Calculated properties

- 2H-lead iodide (#164): GGA-PBEsol calculated band gap E$_g$ 2.08 eV [lab value: band gap = 2.32 eV (298 K, direct)]
- PbSiO4 (Pmn21), (100) surface, 7.5 Å film: GGA-PBE (remark: doubtful: so small a gap may close between the k-points) calculated band gap E$_g$ 0.02 eV
- galena (lead sulfide), (001) face, 11.8 Å film: HSE06@PBE calculated band gap E$_g$ 1.92 eV [lab value: bulk PbS (galena, Fm-3m): band gap = 0.4 eV]
- B$_2$NP(11$\bar{2}$0) slab (#160), 7.2 Å film: HSE06@PBE calculated band gap E$_g$ 1.05 eV
- WS2 (P63/mmc), sheet, 2 layers: HSE06@PBE calculated band gap E$_g$ 1.88 eV [lab value: WS2 (single layer 1H, P63/mmc): band gap = 2.4 eV (monolayer, film)]
- AlBSbP (I212121): mBJ calculated band gap E$_g$ 0.85 eV
- HfGeSi$_2$O$_8$ (#4): r²SCAN calculated band gap E$_g$ 5.41 eV
- Al3GaSb4 (P-43m): PBE0 calculated band gap E$_g$ 1.83 eV
- Ga$_4$InAlN$_6$ (#8): PBE0@PBE calculated band gap E$_g$ 3.34 eV
- Ge$_4$H, 2D sheet, with F for the outermost H: GGA-PBEsol calculated band gap E$_g$ 0.16 eV
- AlGa$_2$As$_3$ (#156): HSE06@PBE calculated band gap E$_g$ 1.53 eV
- monoclinic Cs₂NbSbW₂O₁₂ (C2/m, monoclinic): HSE calculated band gap E$_g$ 4.27 eV
- PbZr$_2$SiO$_8$ (#119): mBJ calculated band gap E$_g$ 3.33 eV
- Mg4PBr5 (P-62m): r2SCAN+rVV10 calculated band gap E$_g$ 2.55 eV
- ordered Mg$_{0.25}$Cd$_{0.75}$ (#221): GGA-PBE calculated band gap E$_g$ 0.00 eV [lab value: Mg0.25Cd0.75 (DO_19, P63/mmc): band gap = 0 eV (a metal, no gap)]
- Al$_2$SrSi$_2$(10$\bar{1}$1) slab (#164), 6.5 Å film: PBE+D3 calculated band gap E$_g$ 0.23 eV
- Al$_4$ZnCu (#97): AM05 calculated band gap E$_g$ 0.00 eV
- PbFCl-type zirconium oxysulfide: HSE06@PBE calculated band gap E$_g$ 1.90 eV
- indium phosphide (#129), 2D sheet, 2 layers: LDA calculated band gap E$_g$ 0.00 eV [lab value: bulk InP (phase not stated): band gap = 1.35 eV (direct, approximate)]
- MnS2 (Pa-3), (001) surface, 11.0 Å film: GGA-PBE calculated band gap E$_g$ 0.00 eV
- Co$_3$CrS$_4$Br$_4$, 2D sheet: GGA-PBE calculated band gap E$_g$ 0.00 eV
- magnesium germanium nitride(11$\bar{2}$0) slab (#160), 8.0 Å film: HSE06@PBE calculated band gap E$_g$ 1.88 eV [lab value: MgGeN2 (Pna21): band gap = 4.28 eV (film, optical transmittance)]
- InAlN2 (Pm): HSE06@PBE calculated band gap E$_g$ 1.89 eV [lab value: Al0.5In0.5N (alloy, wurtzite, P63mc): optical gap = 2.56 eV (film, sputtered on sapphire, degenerate n-type 10^20-10^21 cm-3, Burstein-Moss shifted)]
- sodium orthovanadate(100) slab (#121), 12.5 Å film: HSE calculated band gap E$_g$ 3.87 eV